DFT results

When CTe2 (space group Cmce) (pressurized to 0.5 GPa) is calculated with r2SCAN+D4, the volume per atom is 32.5 Å³/atom.

When W6Si3C2N (space group P2) (-0.5% biaxial strain in the (001) plane) is calculated with HSE06 hybrid DFT, the calculated electronic band gap is 0.00 eV.

When a two-dimensional structure of BiGeSbTe4 is calculated with r2SCAN meta-GGA (remark: doubtful), the electron affinity is 4.78 eV.

When Sb5Se2 (space group I4/mmm) is calculated with rVV10 (remark: doubtful), the density of states within about 0.2 eV of the Fermi energy is 0.567 states/eV per atom.

We ran r2SCAN+rVV10 on Sc2SeTe2 (space group R3m) (+1.2% equibiaxial strain in (0001)) and found that its length of lattice vector a is 4.078 Å, its c-axis lattice parameter is 59.21 Å, its ρ is 4.954 g cm⁻³, its mean nearest-neighbor separation is 2.821 Å, its shortest bond length from Se to its first coordination sphere is 2.642 Å and its longest Se–X distance (X = first-shell neighbor) is 2.898 Å.

When IrPt2Si4 (space group C2/m) (using the IrPt2Ge4 cell parameters) is calculated with DFT (PBEsol), the calculated electronic band gap is 0.00 eV.

When La3SnN2 (space group I4/mmm) (at 2 GPa) is calculated with BEEF-vdW, the density of states within about 0.2 eV of the Fermi energy is 0.569 states/eV per atom.

We ran GFN1-xTB (tight binding) on Si (space group C2/m) (remark: without LO-TO splitting) and found that its highest optical phonon frequency at Γ is 464 cm^-1. Experimentally, Si (diamond cubic, Fd-3m) has a highest zone-centre phonon of 520.4 cm⁻¹ (Raman spectroscopy).

We ran PET-MAD-S 1.6 (machine-learned potential) on SnCd4SeTe4 (space group I4/mmm) and found that its lowest ω_opt(Γ) (< 0 if imaginary) is -57.72 cm^-1.

We ran r2SCAN meta-GGA on SiSb4S7 (space group P-3m1) and found that its calculated Eg^dir is 0.498 eV.

When BaHfO6P2 (space group R-3) is calculated with DFT (PBEsol), the volume per atom is 14.7 Å³/atom.

We ran BEEF-vdW on Co2La2Mg (space group Cmmm) (+2.4% axial strain along [001] at fixed cross-section) and found that its magnetization M is 0.30 μ_B/atom.

When IrPtNiSi3 (space group Pmm2) is calculated with DFT (PBEsol), the enthalpy of formation is -0.43 eV per atom.

We ran HSE06 hybrid DFT on RbCrSe2 (space group R-3m) (spins up-down-up-down) and found that its largest local magnetic moment (spin contribution) is 3.099 Bohr magnetons and its ΔE relative to the FM-initialised state is 64.10 meV per Cr atom.

We ran LAK on Nb6MnAl (space group Pm-3) and found that its density of states within about 0.2 eV of the Fermi energy is 0.566 states/eV per atom.

When Co2FeGa2Ir2Zn (space group P4mm) is calculated with rVV10 (remark: doubtful: it includes the strain energy of another functional's geometry), the enthalpy of formation is -0.20 eV per atom.